Benchmark for C4H10Co2Cs2O12P4 (P21/c)

### Volume
| source | value | notes |
|---|---|---|
| r2SCAN+rVV10 | 12.08 Å³/atom | calculated |
| measured | 12.36 Å³/atom | 293 K, diffraction |